Calculations on hexagonal ReB2 with PET-MAD, Reuss's bound at 300 K, on a structure that the potential relaxed and DFT didn't yield an incompressibility of 255 GPa. As measured, ReB2 (P63/mmc) has a bulk modulus of 334 GPa.
With PBE0, Reuss's bound, as under hydrostatic pressure, we obtain for zircon-type VBiO4 an incompressibility of 118 GPa. In experiments on VBiO4 (C2/c), the bulk modulus is 150 GPa.
Calculations on ZB GaAs with HSEsol yield an incompressibility of 78 GPa. When GaAs (F-43m) is measured, the bulk modulus is 75.5 GPa (zincblende, 300 K).
With r2SCAN+D4, we obtain for chalcopyrite ZnSiP2 (#122) an incompressibility of 96 GPa. In experiments on it, the bulk modulus is 97.5 GPa (powder).
With optB88-vdW, we obtain for NdB6 (#221) an incompressibility of 176 GPa. Experiment gives NdB6 (Pm-3m) a bulk modulus of 205 GPa (200 K, from elastic constants).
With vdW-DF2, we obtain for Ni2SiO4 spinel an incompressibility of 178 GPa. In the lab, it shows a bulk modulus of 214 GPa (spinel, powder, static compression XRD).
With vdW-DF2, we obtain for orthorhombic perovskite GaLaO3 an incompressibility of 134 GPa. Measurements on GaLaO3 (Pnma) find a bulk modulus of 172 GPa (isothermal equation of state from diffraction to 2.2 GPa).
Calculations on BaFeSi4O10 (P4/ncc) with DFT-r2SCAN yield an incompressibility of 90 GPa. When it is measured, the bulk modulus is 62 GPa (gillespite I (tetragonal), single crystal, isothermal, static compression).
With HSE06+D3, on the crystal relaxed again in that, Reuss's bound, as under hydrostatic pressure, we obtain for CuAs2O4 (P42/mbc) (remark: relaxed again to a volume 8% smaller than its ground state's) an incompressibility of 37 GPa.
Calculations on ReB4 (#194) with PET-MAD, Reuss's bound at 300 K, on a structure that the potential relaxed and DFT didn't yield an incompressibility of 252 GPa.
Calculations on rocksalt SnTe (#225) with r2SCAN+rVV10, Reuss's bound at 300 K yield an incompressibility of 43 GPa. Experiment gives it a bulk modulus of 43.5 GPa (cubic, 300 K).
Calculations on chalcopyrite AlCuS2 with optB86b-vdW yield an incompressibility of 85 GPa. As measured, it has a bulk modulus of 94 GPa (chalcopyrite).